Simulation summary

HSE06 hybrid DFT run on LaTaO4 (I41/a) finished: computed smallest direct gap = 6.529 eV
DFT-LDA run on Bi2STeBr2 (P3m1, no. 156) finished: volume = 30.5 Å³ per atom
GGA-PBEsol run on MoAlO4 (Cmmm) (remark: without LO-TO splitting) finished: top optical phonon = 845 cm⁻¹
GGA-PBEsol run on Sr2SeF2 (I4/mmm, no. 139) (remark: doubtful: two programs disagree under PBEsol) finished: energy of formation = -3.16 eV per atom
GGA-PBEsol run on YPb2SbO6 (C2/m) finished: volume = 14.2 Å³ per atom [experiment: YPb2SbO6 (C2/c): volume = 14.33 Å³/atom (300 K, diffraction)]
r2SCAN meta-GGA run on LaPdZnGe2 (I-4m2, no. 119) finished: resistivity from phonons at 300 K (in the basal plane) = 25.96 μΩ cm, resistivity from phonons at 300 K (along c) = 34.02 μΩ cm, electron-phonon coupling constant λ = 0.431, electrons' mean free path at 300 K = 8.265 nm
GGA-PBEsol run on SrIrRhB2 (I-4m2, no. 119) finished: lowest optical phonon at the zone centre (negative if imaginary) = 98.30 cm⁻¹
RS-DDH+SOC run on AgTaCl6 (R-3, no. 148), +1.5% biaxial strain in the (0001) plane, other dimensions held finished: computed smallest direct gap = 4.195 eV
PET-OMat-S (machine-learned potential) run on Sc3AlN4 (R-3m), +2% biaxial strain in the (0001) plane, other dimensions held finished: energy relative to the unstrained cell = 13.31 meV/atom, mean in-plane stress, positive in tension = 9.556 GPa
r2SCAN meta-GGA run on TaRh (Cmcm, no. 63) finished: volume = 16.0 Å³ per atom
r2SCAN meta-GGA run on LiCu2BiS4 (I-42m, no. 121), +1.5% biaxial strain in the (001) plane finished: lowest optical phonon at the zone centre (negative if imaginary) = 71.20 cm⁻¹
GGA-PBEsol run on Ta2Ru (P4/mmm) finished: volume = 16.2 Å³ per atom
SevenNet-l3i5 (machine-learned potential) run on IrCo2Al2Ga (I4/mmm, no. 139) finished: volume = 12.5 Å³ per atom
GGA-PBEsol run on RbInSe (Cmcm, no. 63), +2% uniaxial strain along [010] finished: energy relative to the unstrained cell = 1.534 meV/atom, uniaxial stress, positive in tension = 0.713 GPa
BLYP run on AuCu2VSe4 (P-42m, no. 111) finished: hole mass (harmonic mean over directions) = 0.648 m_e
HSE06 hybrid DFT run on Mo2Ru3Al2Rh (Amm2, no. 38) finished: computed band gap = 0.00 eV